Ba3CoSb2O9 (P63/mmc): theory against experiment

### Lattice constant a
| source | value | notes |
|---|---|---|
| PBE+U | 5.915 Å | calculated |
| lab | 5.841 Å | 6-layer polytype, 10 K, powder neutron diffraction |
| lab | 5.856 Å | hexagonal, stacked triangular lattice, single crystal, neutron diffraction |

### Lattice constant c
| source | value | notes |
|---|---|---|
| PBE+U | 14.68 Å | calculated |
| lab | 14.428 Å | 6-layer polytype, 10 K, powder neutron diffraction |
| lab | 14.456 Å | hexagonal, stacked triangular lattice, single crystal, neutron diffraction |
| lab | 14.445 Å | diffraction |

### Volume
| source | value | notes |
|---|---|---|
| r2SCAN+U | 14.43 Å³/atom | calculated |
| PBE+U | 14.82 Å³/atom | calculated |
| lab | 14.29 Å³/atom | diffraction |

### Net moment
| source | value | notes |
|---|---|---|
| DFT-r2SCAN | 0.2 μB/atom | calculated |
| PBE+U | 0.2 μB/atom | calculated |
| r2SCAN+U | 0 μB/atom | calculated |
| lab | 0.1287 μB | saturation moment per atom, single crystal, in a saturating field, in the basal plane, 1.3 K, pulsed-field magnetization above the 31.9 T saturation field |
| lab | 0.1293 μB | saturation moment per atom, single crystal, in a saturating field, along c, 1.3 K, pulsed-field magnetization above the 32.8 T saturation field |

### C11
| source | value | notes |
|---|---|---|
| r2SCAN+U | 194 GPa | calculated |
| lab | 173 GPa | single crystal, 100 K, ultrasonic pulse time of flight |